We ran HSE06@PBE on rhombohedral Ge7C5 in R3, no. 146 and found that its calculated band gap is 1.16 eV.
When 1T-TaSe2 in P-3m1, no. 164 is calculated with PBE+D3(BJ), the ΔEf is -0.80 eV/atom.
We ran PBE+D2 on trigonal Sn6S in P-31c, no. 163 (remark: doubtful: it includes the strain energy of another functional's geometry) and found that its ΔEf is -0.17 eV/atom.
We ran DFT-PBE on InN (under biaxial strain of -1.5% in the (0001) plane) and found that its volume per atom is 15.8 Å3/atom. In experiments on unstrained InN (P63mc), the volume is 15.39 Å³/atom (diffraction).
We ran DFT-PBEsol on tetragonal ordered Mg0.75Zn0.25O in P4/mmm, no. 123 (at p = 5 GPa) and found that its wavenumber of the lowest-lying optical phonon at the Brillouin zone centre (negative if imaginary) is 147.6 cm-1 and its average high-frequency dielectric constant is 3.611.
When TaWC2 in R-3m (+2.25% shear strain between [11-20] and [0001]) is calculated with PET-MAD-S 1.6 (machine-learned potential), the ΔE vs. the undeformed cell is 3.651 meV/atom and the shear stress is 4.891 GPa.
When trigonal Nb3MoCrN5 in P3m1, no. 156 (at p = 6 GPa) is calculated with DFT-PBEsol, the volume per atom is 9.8 Å3/atom.
We ran DFT-PBE on orthorhombic ordered Mg0.5Zn0.5O in Amm2, no. 38 and found that its volume per atom is 9.9 Å3/atom.
We ran MACE-MPA-0 (machine-learned potential) on trigonal ScIn2Al3N6 in P3m1, no. 156 and found that its volume per atom is 13.0 Å3/atom.
We ran PBE+D3(BJ) on monoclinic Hg3S2Se in C2, no. 5 and found that its aggregate shear-wave velocity VS is 1.299 km s⁻¹ and its Debye temperature from elastic constants is 147.9 K.
We ran DFT-PBEsol on hexagonal WO3 in P6/mmm, no. 191 (at p = 15 GPa) and found that its volumetric strain is -6.996 %.
We ran DFT-PBEsol on monoclinic ordered Hf0.5Zr0.5O2 in Pc, no. 7 (remark: doubtful) and found that its hole effective mass (harmonic mean over directions) is 2.640 m_0.
When orthorhombic Ti8Fe7Al15 in Imm2, no. 44 is calculated with DFT-PBE, the lattice constant a is 8.420 Å, the b-axis lattice constant is 8.464 Å and the unit cell dimension c is 11.96 Å.
We ran HSE06@PBE on Ga4TeSeS2 in P3m1 and found that its calculated lowest direct band-gap energy E_dir is 0.946 eV.
When rhombohedral ordered Ga0.75Al0.25As in R3m, no. 160 is calculated with DFT-PBEsol, the volume per atom is 22.7 Å3/atom.
When AlSbP2Br2 in P2/m is calculated with DFT-PBEsol, the volume per atom is 23.3 Å3/atom.